Compound & Symmetry & Case & Method & Remark & Result & experiment \\
\hline
Ge4SSeTe2 & Pmm2 & - & DFT-PBE & - & density 5.455 g/cm³; mean distance to the nearest neighbour 2.728 Å; lattice constant a 4.060 Å; lattice constant b 5.848 Å; lattice constant c 8.421 Å; mean distance from the Ge site to its 6 nearest neighbours 2.935 Å & - \\
Ba2TiSnO6 & P4/mmm & +4.5% biaxial strain in the (001) plane & DFT-PBE & - & volume 15 Å³/atom & - \\
face-centered cubic Rb & - & - & WC & - & calculated band gap 0.0 eV & Rb (Im-3m): band gap = 0 eV (a metal, no gap) \\
Te3 Th1 & - & 2D sheet & DFT-PBEsol & - & ionization energy 5.5 eV & - \\
Hf1 N4 Ti2 Zr1 & No. 47 & - & DFT-r2SCAN & without LO-TO splitting & highest zone-center phonon frequency 617 cm-1 & - \\
Ga2O3 & C2/c & - & DFT-PBEsol & - & lowest optical phonon at the zone centre (negative if imaginary) 107.9 cm⁻¹; mean electronic relative permittivity 3.498; long-wavelength refractive index (mean over directions) 1.870 & Ga2O3 (C2/m): refractive index = 1.93; Ga2O3 (β, C2/m): electronic permittivity = 3.57 \\
MgFeO3 & R-3 & -1% biaxial strain in the (0001) plane & SevenNet-l3i5 (machine-learned potential) & - & volume 10 Å³/atom & - \\
wurtzite CdO & P63mc & - & DFT (LDA) & doubtful & shear modulus (Hill average) 14.68 GPa; Young's modulus (Hill average) 42.17 GPa; elastic constant C11 144.2 GPa; elastic constant C12 114.5 GPa; elastic constant C13 100.6 GPa; elastic constant C33 107.5 GPa & - \\
La2Cl3I3 & Amm2 & +0.75% uniaxial strain along [100] & MACE-MPA-0+D3(BJ) (machine-learned potential) & - & energy relative to the unstrained cell 0.251 meV/atom; uniaxial stress, positive in tension 0.329 GPa & - \\
Ag3 Al4 La2 Ni3 & No. 38 & - & DFT-PBE & - & volume 18 Å³/atom & - \\
Mg1 O6 Pb2 Te1 & No. 123 & P4/mmm ordering, 67% unlike pairs & PET-OMat-S (machine-learned potential) & - & energy relative to the Fm-3m order 108.9 meV/atom & - \\
K2 Mn3 Na4 O6 & No. 15 & - & PBE+U & - & volume 16 Å³/atom & - \\
Al2 B1 In3 N6 & No. 156 & - & DFT-PBE & - & calculated band gap 0.5 eV & - \\
C7 Ge1 Si6 & No. 160 & - & PET-OMAD-S (machine-learned potential) & - & lowest optical phonon at the zone centre (negative if imaginary) 102.2 cm⁻¹ & - \\
Lu1 Rb1 Se2 & No. 166 & - & revPBE+D3 & without LO-TO splitting & highest zone-center phonon frequency 174 cm-1 & - \\
Li2TaNbO6 & P4/mmm & - & DFT-PBE & - & hole mass (harmonic mean over directions) 1.697 m_e & - \\
Ge5 Pb3 & No. 21 & - & DFT (LDA) & doubtful: it includes the strain energy of another functional's geometry & formation energy 0.2 eV/atom & - \\
Pb5 S2 Te3 & No. 139 & - & DFT-PBEsol & - & formation energy -0.4 eV/atom & - \\
Ru3 Si1 & No. 225 & - & DFT-PBE & - & density 10.06 g/cm³; mean distance to the nearest neighbour 2.609 Å; lattice constant a 6.024 Å; mean distance from the Ru site to its 8 nearest neighbours 2.609 Å & - \\
Hf1 O9 Pb3 Ti1 Zr1 & No. 156 & (0001) in-plane biaxial strain of +2% & DFT-r2SCAN & - & lattice constant a 5.883 Å; lattice constant c 7.060 Å; density 8.501 g/cm³; mean distance to the nearest neighbour 2.088 Å; shortest distance from Ti to its first shell of neighbours 1.921 Å; strain normal to the (0001) plane -1.425 % & - \\
HfSn3O8 & P-4m2 & - & GW (G0W0 from PBE) & - & calculated band gap 2.5 eV & - \\
In1 Zn1 & No. 221 & - & DFT-PBEsol & - & density of states within about 0.2 eV of the Fermi level 0.403 states/eV per atom; mean Fermi velocity 15.48 10⁵ m/s; elastic constant C11 49.28 GPa; elastic constant C12 55.59 GPa; elastic constant C44 3.62 GPa & - \\
Al2 In1 N4 Y1 & No. 8 & - & HSE06@PBE & - & calculated band gap 2.8 eV & - \\
SnGe3 & P63mc & -1% biaxial strain in the (0001) plane & GFN1-xTB (tight binding) & - & volume 26 Å³/atom & - \\